When VPd12Zn3 [P4/mmm] is calculated with DFT (r2SCAN), the energy of formation is -0.32 eV/atom.
When orthorhombic Y6MgIn5 [Cmmm, No. 65] is calculated with DFT (r2SCAN), the energy of formation is -0.55 eV/atom.
When Ba3SrPa2O9 [C2] is calculated with DFT (r2SCAN), the energy of formation is -3.51 eV/atom.
When tetragonal La5Mg4Sn [P4/mmm, No. 123] is calculated with DFT (r2SCAN), the energy of formation is -0.26 eV/atom.
When tetragonal Ca2Sc4P3O2 [I4/mmm, No. 139] is calculated with DFT (r2SCAN), the energy of formation is -2.10 eV/atom.
We ran r²SCAN+U on triclinic K2CoSi4O10 [P-1, No. 2] and found that its energy of formation is -2.77 eV/atom.
When MnScGaS4 [Pnma] is calculated with DFT (r2SCAN), the energy of formation is -1.39 eV/atom.
We ran DFT (r2SCAN) on tetragonal CoRh3Ga4 [P4/mmm, No. 123] and found that its energy of formation is -0.59 eV/atom.
When C14 TaCr2 is calculated with DFT (r2SCAN), the energy of formation is 0.07 eV/atom. When TaCr2 (Fd-3m) is measured, the formation enthalpy is -26.99 kJ/mol (298 K, heat capacity combined with earlier thermochemical measurements).
We ran r²SCAN+rVV10 on orthorhombic H6Si2O [P212121, No. 19] and found that its energy of formation is -0.46 eV/atom.
When orthorhombic KGaSnTe3 [Cmcm, No. 63] is calculated with r²SCAN+rVV10, the energy of formation is -0.62 eV/atom.
We ran DFT (r2SCAN) on monoclinic Ca3Co4Ga2 [C2/m, No. 12] and found that its energy of formation is -0.13 eV/atom.
When rhombohedral Li2SrMnBr6 [R3, No. 146] is calculated with r²SCAN+U+rVV10, the energy of formation is -1.75 eV/atom.
When orthorhombic Sc2HfPd3Ge3 [Amm2, No. 38] is calculated with DFT (r2SCAN), the energy of formation is -0.92 eV/atom.
We ran r²SCAN+rVV10 on monoclinic C12H9Cl2CuN3S [Cc, No. 9] and found that its energy of formation is -0.07 eV/atom.
We ran DFT (r2SCAN) on VFeRh2 [I4/mmm] and found that its energy of formation is -0.33 eV/atom.
When hexagonal LuIrSn [P-62m, No. 189] is calculated with DFT (r2SCAN), the energy of formation is -0.89 eV/atom.
When orthorhombic LaTc4Ge2 [Cmmm, No. 65] is calculated with DFT (r2SCAN), the energy of formation is -0.46 eV/atom.
We ran DFT (r2SCAN) on tetragonal Au5Zn4In [P4/mmm, No. 123] and found that its energy of formation is -0.20 eV/atom.
When triclinic VO(SO4) [P-1, No. 2] is calculated with r²SCAN+U, the energy of formation is -1.91 eV/atom. In experiments on VO(SO4) (phase not stated), the formation enthalpy is -1309 kJ/mol (298 K).
When tetragonal Sr2MnRh3Sn4 [P-4m2, No. 115] is calculated with DFT (r2SCAN), the energy of formation is -0.56 eV/atom.
When Ti3PtC2 [P63/mmc] is calculated with DFT (r2SCAN), the energy of formation is -0.96 eV/atom.
We ran DFT (r2SCAN) on PdTi5S10 [P-1] and found that its energy of formation is -1.43 eV/atom.
When tetragonal Hf2TiNbN [P4/mmm, No. 123] is calculated with DFT (r2SCAN), the energy of formation is -0.79 eV/atom.